Computed values

Within PBEsol, MnO6PdPt (space group No. 163) (spins alternating (0001) planes) is found to have a calculated minimum direct band gap of 1.263 eV. orthorhombic tridymite (silica) (space group No. 20) (+1.8% shear strain between [001] and [100]) was studied in PBEsol, where its calculated minimum direct band gap equals 5.628 eV. As measured, unstrained SiO2 (P42/mnm) has an optical gap of 8.75 eV (single crystal, 290 K, optical absorption threshold).